DFT results

| Crystal | Space group | Theory | Incompressibility [GPa] | expt. |
|---|---|---|---|---|
| rock-salt MgS | Fm-3m | HSE06+D3 | 88 | bulk modulus 78.9 GPa (powder, high-pressure equation of state) |
| cubic cobalt sulfide CoS2 | Pa-3, No. 205 | PBE | 118 | bulk modulus 118.3 GPa (cattierite, single crystal, isothermal, linear P-V fit to 3.6 GPa, static compression) |
| magnesite (MgCO3) | - | rev-vdW-DF2 | 110 | bulk modulus 117 GPa |
| scheelite CaWO4 | - | MS2 | 82 | bulk modulus 77.28 GPa (tetragonal, 295 K, adiabatic, Hill average of single-crystal elastic constants) |